{"compound": "Sn3SeTe2", "space_group": "C2/m", "method": "GGA-PBEsol", "volume [Å³ per atom]": 29.4}
{"compound": "GaAl2N3", "space_group": "No. 156", "system": "(0001)-plane biaxial strain: +1%", "method": "GGA-PBE", "volume [Å³ per atom]": 11.2}
{"compound": "3C-SiC", "system": "(110)-plane biaxial strain: +1.5%", "expt.": "unstrained SiC (F-43m): volume 10.35 Å³/atom (diffraction)", "method": "GGA-PBE", "volume [Å³ per atom]": 10.8}
{"compound": "CaSn2ZnSe4", "space_group": "No. 99", "method": "rev-vdW-DF2", "volume [Å³ per atom]": 25.9}
{"compound": "Pb3Cd2Se5", "space_group": "No. 12", "system": "(001)-plane biaxial strain: +1%", "method": "r²SCAN", "volume [Å³ per atom]": 27.3}
{"compound": "In4PAs2Sb", "space_group": "Pmm2", "method": "GGA-PBEsol", "volume [Å³ per atom]": 29.0}
{"compound": "Ca4Bi2O", "space_group": "I4/mmm", "system": "+3% uniaxial strain along [001]", "method": "LAK", "volume [Å³ per atom]": 27.9}
{"compound": "ilmenite-type MgGeO3", "space_group": "No. 148", "system": "P = 2.5 GPa", "expt.": "MgGeO3 (R-3) at ambient pressure: volume 9.67 Å³/atom (diffraction)", "method": "GGA-PBEsol", "volume [Å³ per atom]": 9.6}